Formula  Symmetry  Case  Functional  Remark  Result  experiment
triclinic Rh₂S₅Zr  P1̄  -  r2SCAN+rVV10  -  theoretical density 5.04 g/cm^3; formation energy with respect to competing phases 148 meV per atom; cohesion energy 5.06 eV/atom  -
rhombohedral molybdenum diboride  -  -  DFT (r2SCAN)  -  theoretical density 7.14 g/cm^3; formation energy with respect to competing phases -51 meV per atom; cohesion energy 6.45 eV/atom; DOS at the Fermi level 0.30 per eV per atom  density 7.12 g/cm³ (rhomb); MoB2 (phase not stated): cohesive energy 446.1 kcal/mol (derived from formation enthalpy at 298 K)
cubic ScTa₃  Fm3̄m  -  DFT (r2SCAN)  -  net magnetization 0.0 μ_B/atom  -
HfNbNi2  C2/m  -  DFT (r2SCAN)  the magnetic order is undecided  net magnetization 0.1 μ_B/atom  -
SrAu2S2  I41/amd  -  DFT (r2SCAN)  -  theoretical energy gap 2.0 eV  -
orthorhombic AuTe₃Y₄  Cmmm  -  r2SCAN+rVV10  -  theoretical density 6.82 g/cm^3; formation energy with respect to competing phases 31 meV per atom; cohesion energy 5.00 eV/atom; DOS at the Fermi level 0.62 per eV per atom  -
hexagonal NiSiTi  P6̄2m  (101̄0) surface  DFT (r2SCAN)  -  E_surf 2.5 J/m^2  -
cubic CoGeLiTi  F4̄3m  -  DFT (r2SCAN)  -  bulk modulus B 151 GPa  -
CuMn2O4  Imma  -  r2SCAN+U  -  volume per atom 11 Å³/atom  CuMn2O4 (Fd-3m): volume 10.25 Å³/atom (diffraction)
AlBMo MAB phase  Cmcm  -  DFT (r2SCAN)  -  shear modulus of elasticity 154.4 GPa; Young's modulus of elasticity 377 GPa  shear modulus 151.2 GPa (layered orthorhombic AlBMo, ceramic, 300 K, resonant ultrasound spectroscopy), Young's modulus 372.9 GPa (layered orthorhombic AlBMo, ceramic, 300 K, resonant ultrasound spectroscopy)
orthorhombic MnPd₂Zn  Pmma  (210) surface  DFT (r2SCAN)  -  E_surf 1.3 J/m^2  -
cubic Al₄MnY  F4̄3m  -  DFT (r2SCAN)  -  maximum magnetic moment on an individual atom 4.09 μB; saturation magnetisation μ_0M_s 0.00 T; magnitude of the spin polarization at the Fermi level 0.00 %; energetic preference for ferromagnetism over the lowest-lying alternative ordering -139 meV per magnetic atom  -
In2SnO5  P-1  no spin  r2SCAN+rVV10  -  theoretical energy gap 1.1 eV  -
monoclinic InO₄RhSr  P2₁/m  -  DFT (r2SCAN)  -  net magnetization 0.0 μ_B/atom  -
monoclinic N₄O₃S₄  P2₁/c  -  HSE06+D3  -  volume per atom 16 Å³/atom  volume 16.30 Å³/atom (diffraction)
tetragonal Al₂HfOs₄Ta  P4/mmm  (112) surface  DFT (r2SCAN)  -  work function φ 4.7 eV  -